Simulation summary

Compound	Symmetry	Case	Theory	Remark	Calculated band gap [eV]	experimental value
PtZr2HfTe8	P2/m	-	HSE06+D3(BJ)	-	0.00	-
ordered ScAuTe1.75Se0.25	R3m	-	DFT (r2SCAN)	-	0.29	-
ordered In0.4Ga0.4Al0.2Sb	C2221	under biaxial strain of -0.5% in the (001) plane	SCAN0	-	1.20	-
WV4	I4/m	-	hybrid DFT (HSE06)	-	0.00	-
RuCr3V2	R-3m	-	DFT (r2SCAN)	-	0.00	-
Al3Sr3Si2SbO14	P321	-	hybrid DFT (HSE06)	-	5.99	-
Cu3Se2	R32	P = 12 GPa	HISS	-	0.00	-
Ac2O3 (actinium oxide)	P-3m1	under biaxial strain of -3% in the (0001) plane	hybrid DFT (HSE06)	-	4.89	-
ZrPt2TeSe5	Cm	-	hybrid DFT (HSE06)	doubtful: it relaxed to a cell whose proportions differ from the given one's by over 8%	1.21	-
C8H5ClN4	P-1	under biaxial strain of +1% in the (001) plane	DD-r2SCANH	-	5.38	-
HgRb4P2	R-3m	constrained to the K4HgP2 lattice	DFT (r2SCAN)	-	1.27	-
TiPt5P	P4/mmm	+1% biaxial strain in the (001) plane	OFR2	-	0.00	-
CdAu2SiS3Se	Cm	-	DFT (r2SCAN)	-	1.10	-
CrVO4-type gallium phosphate	-	-	DFT (PBEsol)	-	3.20	GaPO4 (P3121): band gap = 7.1 eV
C2N2S3	Pnma	-	HSE06+D3(BJ)	-	3.70	-
wurtzstannite copper cadmium germanium sulfide	-	under biaxial strain of +1% in the (010) plane	N12	-	0.73	unstrained Cu2CdGeS4 (orthorhombic, Pmn21): band gap = 2.05 eV
Lu2S3 (lutetium sulfide)	Pnma	-2% [001] uniaxial strain	hybrid DFT (HSE06)	-	1.49	unstrained Lu2S3 (R-3c): band gap = 3.44 eV (295 K, optical absorption edge)
beta-lutetium pyrosilicate	-	-	TM	-	4.50	optical gap = 7.15 eV (10 K, exciton peak in synchrotron VUV luminescence excitation)
Mn4Hg2SeTe5	Cm	on the lattice of Cd4Hg2SeTe5	DFT (r2SCAN)	-	0.31	-
Si5CSn4	R3m	(11-20) plane strained biaxially by +1%, remaining dimensions unchanged	DFT-LDA	-	0.00	-
AlKSe2	I-42d	-	evGW@r2SCAN	-	4.94	-
AlPt12Mo3	P4/mmm	constrained to the Cr3Pt12Al lattice	HISS	-	0.00	-
CaCuZn2Se4	I-42m	-	DFT (r2SCAN)	-	0.00	-
BiLuO4	P21/c	uniaxial ε_[001] = +1%, ε⊥ = 0	hybrid DFT (HSE06)	-	2.34	-